Calculations on Sr6Cu3N5 (P42mc) with DFT (r2SCAN) yield a formation energy of -0.62 eV per atom.
Calculations on HfNi3 (R-3m) with r²SCAN+rVV10 yield a formation energy of -0.51 eV per atom. Experimentally, HfNi3 (P63/mmc) has a formation enthalpy of -200 kJ/mol.
Calculations on In2TeS4 (Pmma) with DFT (r2SCAN) yield a formation energy of -0.33 eV per atom.
With r²SCAN+U, we obtain for CaVSi2O6 (C2/c) a formation energy of -3.07 eV per atom.
With r²SCAN+rVV10, we obtain for AgCd2InS4 (Cm) a formation energy of -0.65 eV per atom.
Calculations on Sr2Si5N8 (Pmn21) with DFT (r2SCAN) yield a formation energy of -1.39 eV per atom.
With r²SCAN+rVV10, we obtain for Bi8OsSb3S16Br4 (C2/m) a formation energy of -0.44 eV per atom.
Calculations on lithium nickel vanadate (P4322) with r²SCAN+U yield a formation energy of -2.13 eV per atom.
Calculations on Sc3InO2 (Pmmn) with DFT (r2SCAN) yield a formation energy of -2.30 eV per atom.
With r²SCAN+rVV10, we obtain for LaGeSe3 (P21/c) a formation energy of -1.34 eV per atom.
Calculations on Hf3ZrN (Cm) with DFT (LDA) yield a formation energy of -0.86 eV per atom.
With r²SCAN+rVV10, we obtain for CrHfTe4 (P2/m) a formation energy of -0.65 eV per atom.
With DFT (r2SCAN), we obtain for La3Ni13B2 (P6/mmm) a formation energy of -0.33 eV per atom.
With DFT (r2SCAN), we obtain for La4SiO2 (R-3m) a formation energy of -1.77 eV per atom.
With r²SCANh, we obtain for Cd12Zn3SnS16 (I-43m) a formation energy of -0.81 eV per atom.
With DFT (r2SCAN), we obtain for Fe13Co3 (P4/mmm) a formation energy of -0.10 eV per atom.